Computed values

When Hg₃STe₂ in P3m1, trigonal is calculated with PBEsol, the lowest zone-center optical phonon frequency (negative if imaginary) is 17.51 cm-1.
When CaBe₂CS in P3m1, trigonal (+3.6% equibiaxial strain in (0001)) is calculated with PBE0@PBE, the calculated band gap is 2.93 eV.
When CoPdF₄ in Cmmm, orthorhombic is calculated with PBE (remark: doubtful), the DOS near EF (about ±0.2 eV) is 1.168 states/eV per atom and the spin polarisation near the Fermi level is -55.48 %.
We ran PBE on CoNiSnSi in P4mm, tetragonal (-0.5% equibiaxial strain in (001)) and found that its atomic volume is 14.4 A^3/atom.
When MnSiSb2 in P3m1 (-1.5% biaxial strain in the (0001) plane) is calculated with LDA, the lattice parameter a is 3.892 angstrom, the c lattice constant is 7.563 angstrom, the density ρ is 5.465 g/cc, the avg. NN distance rNN is 2.547 angstrom, the minimum first-shell coordination distance d_min of Mn is 2.534 angstrom and the maximum first-shell Mn–neighbour separation r_max is 2.548 angstrom.
Experiment gives VSe (P63/mmc) a volume of 16.59 Å³/atom (diffraction). We ran LDA on VSe in P63/mmc (remark: not the ground state) and found that its atomic volume is 16.0 A^3/atom.
When InAl2N3 in Immm is calculated with PBE+D3(BJ) (remark: doubtful), the hole conductivity effective mass (directional harmonic mean) is 0.696 m_0.
When ordered In₀.₅Ga₀.₅Se in R3m, rhombohedral (uniaxial strain ε = +3% along [11̄00]) is calculated with r2SCAN+D3(BJ), the lowest zone-center optical phonon frequency (negative if imaginary) is 50.36 cm-1.
We ran PBEsol on In3AsSb2 in Imm2 (remark: without LO-TO splitting) and found that its ω_max(Γ) is 208 cm-1.
When NbMoV₂O₈ in Pmmm, orthorhombic is calculated with PBE, the atomic volume is 11.0 A^3/atom.
When K₂SrGeI₆ in P4/mmm, tetragonal (at a pressure of 1.5 GPa) is calculated with HSEsol, the calculated band gap is 1.70 eV.
We ran SevenNet-0 (machine-learned potential) on Pb₂SnHf₃O₉ in P3̄m1, trigonal and found that its lowest zone-center optical phonon frequency (negative if imaginary) is -161.4 cm-1.
When MgZnSeTe in Pmm2, orthorhombic (+1% equibiaxial strain in (001)) is calculated with PET-OMat-S (machine-learned potential), the strain-induced change in total energy is 0.926 meV per atom and the direction-averaged in-plane stress σip (positive for tension) is 0.513 GPa.
We ran rev-vdW-DF2 on SnSi₄C₃Ge₂ in P3m1, trigonal and found that its atomic volume is 14.9 A^3/atom.
We ran PET-OMat-S (machine-learned potential) on ZnSiN₂ in P3m1, trigonal (-1.2% equibiaxial strain in (0001)) (remark: without LO-TO splitting) and found that its ω_max(Γ) is 988 cm-1.
When Os in P6₃/mmc, hexagonal ((112̄0) biaxial strain, ε∥ = +3%, ε⊥ = 0) is calculated with LDA, the DOS near EF (about ±0.2 eV) is 0.646 states/eV per atom, the average vF is 7.513 10⁵ m/s, the strain-induced change in total energy is 79.21 meV per atom and the direction-averaged in-plane stress σip (positive for tension) is 28.37 GPa.
When Mo₃Cr₂FeB in Fd3̄m, cubic is calculated with PBE, the ΔEf is 0.00 eV per atom.
When Fe₂GeC₄ in Fd3̄m, cubic is calculated with optB88-vdW, the magnetic moment per atom is 0.36 μB/atom.
We ran PET-MAD-S 1.6 (machine-learned potential) on VMoS₅ in I4mm, tetragonal and found that its atomic volume is 30.1 A^3/atom.
When TiSiC2 in P63mc (-4.5% uniaxial strain along [1-100]) is calculated with PBE, the lowest zone-center optical phonon frequency (negative if imaginary) is 81.86 cm-1.
When Al₂TaNbO₈ in Pnc2, orthorhombic (+1.5% equibiaxial strain in (100)) is calculated with MACE-MPA-0 (machine-learned potential), the strain-induced change in total energy is 5.001 meV per atom and the direction-averaged in-plane stress σip (positive for tension) is 5.065 GPa.
When TaWCo6 in P-6m2 is calculated with PBEsol, the density ρ is 13.09 g/cc, the avg. NN distance rNN is 2.461 angstrom, the lattice parameter a is 5.080 angstrom, the c lattice constant is 4.078 angstrom and the W-site bond length averaged over the 12 nearest neighbours is 2.540 angstrom.
We ran RPBE on NaReO₄ in I4₁/a, tetragonal (keeping the AgReO₄ lattice) and found that its calculated band gap is 3.83 eV.
We ran PBEsol on Ruddlesden-Popper Sr₂SnO₄ in I4/mmm, tetragonal (-2.4% equibiaxial strain in (100)) and found that its hole conductivity effective mass (directional harmonic mean) is 1.291 m_0 and its direction-averaged in-plane stress σip (positive for tension) is -7.558 GPa.
When Ba₂AgSb in Fm3̄m, cubic is calculated with PBE, the lattice parameter a is 8.350 angstrom, the density ρ is 5.754 g/cc, the avg. NN distance rNN is 3.616 angstrom, the minimum first-shell coordination distance d_min of Sb is 3.616 angstrom and the maximum first-shell Sb–neighbour separation r_max is 3.616 angstrom.
We ran PW91 on a sheet of Re2SSe3 and found that its DOS near EF (about ±0.2 eV) is 0.233 states/eV per atom.
When BaSrTi2O6 in P4/mmm is calculated with PBEsol, the lattice parameter a is 3.931 angstrom, the c lattice constant is 7.859 angstrom, the density ρ is 5.697 g/cc and the avg. NN distance rNN is 2.117 angstrom.
When Pt3Cd3Ga2 in Pmm2 (-0.8% uniaxial strain along [001]) is calculated with PBE, the calculated band gap is 0.00 eV.
We ran PBEsol on a 2D sheet of WMo₃SeTe₇ (remark: doubtful: it includes the strain energy of another functional's geometry) and found that its ΔEf is -0.21 eV per atom.
We ran LDA on a 2D sheet of SnSe (both in-plane lattice constants changed by +4.8%) and found that its lowest zone-center optical phonon frequency (negative if imaginary) is 49.20 cm-1.
When MgCdCr₄Se₈ in F4̄3m, cubic (spin-polarized, FM) is calculated with rSCAN, the magnetic moment per atom is 0.86 μB/atom.
Experimentally, GeO2 (P42/mnm) has a volume of 9.21 Å³/atom (diffraction). We ran rigid-ion Morse (force field) on tetragonal GeO₂ and found that its atomic volume is 9.4 A^3/atom.